GGA-PBEsol predicts that alpha-Zn2V2O7 (uniaxial strain ε = -0.5% along [001]) has a static permittivity of 9.9. Measurements on unstrained Zn2V2O7 (C2/c) find a static permittivity of 9.67 (polycrystal, microwave dielectric measurement).

GGA-PBEsol gives Ca2ZnO3 (Cmc21) a static permittivity of 10.3.

GGA-PBEsol predicts that Zn2GeTe4 (I-42m) (remark: doubtful) has a static permittivity of 14.4.

GGA-PBEsol gives Cs3KAu2AsP (Pm) (remark: doubtful) a static permittivity of 14.3.

r²SCAN gives Sr2Ga2Al2TeS7 (Cm) (uniaxial strain ε = +1.2% along [100]) a static permittivity of 9.4.

r²SCAN predicts that InGa3AlP5 (Cm) has a static permittivity of 11.3.

r²SCAN+D3(BJ)-ATM gives Sn3GeO8 (P-4m2) (+1% (110) biaxial strain) a static permittivity of 14.2.

r²SCAN predicts that CsBeBr3 (C2/m) has a static permittivity of 5.4.

r²SCAN gives Cs2Rb4OTe2 (C2/m) a static permittivity of 9.6.

SOGGA11 predicts that B2PAs (P-4m2) (external pressure of 16 GPa) (remark: doubtful) has a static permittivity of 10.1.

LDA+U gives Ba3HfTi2O9 (P-3m1) a static permittivity of 71.2.

r²SCAN predicts that CdZn3W4O16 (P2) (+2% (100) biaxial strain, out-of-plane dimension fixed) has a static permittivity of 20.6.